Al3AsGa2P4 (space group #44), -2.4% biaxial strain in the (010) plane / DFT (PBEsol) / energy relative to the unstrained cell: 13.13 meV/atom / mean in-plane stress, positive in tension: -4.274 GPa
KNaCdS2 (space group I-4m2) / DFT-LDA / volume: 23.1 Å³ per atom
VW2Zr (space group #123), on the lattice of NbVW2 / DFT (PBEsol) (remark: without LO-TO splitting) / top optical phonon: 324 cm⁻¹
NbNiTi (space group #107) / DFT (PBEsol) (remark: without LO-TO splitting) / top optical phonon: 277 cm⁻¹
AuInTi (space group #194) / PBEsol+SOC / density of states within about 0.2 eV of the Fermi level: 0.966 states/eV per atom
TaVIr2 (space group I-4m2) / DFT (PBEsol) / volume: 14.6 Å³ per atom
alpha-PbO2-type SnO2 (space group Pbcn) / TASK / calculated smallest direct gap: 3.018 eV [measured: SnO2 (Pbcn): band gap = 3.74 eV (film, optical transmission)]
Al2Co3Ge (space group #65) / HSE06 hybrid DFT / calculated band gap: 0.00 eV
CaO3Pd (space group #63) / HSE06 hybrid DFT / calculated smallest direct gap: 2.463 eV
Sc3GeSe2 (space group Immm), +1.5% uniaxial strain along [100] / TM / density of states within about 0.2 eV of the Fermi level: 0.329 states/eV per atom / energy relative to the unstrained cell: 1.449 meV/atom / uniaxial stress, positive in tension: 1.826 GPa
B2CuTi2 (space group #127) / SevenNet-0 (machine-learned potential) / bulk modulus: 191 GPa
H2KNa (space group #160) / RPA@r2SCAN / energy of formation: -0.22 eV per atom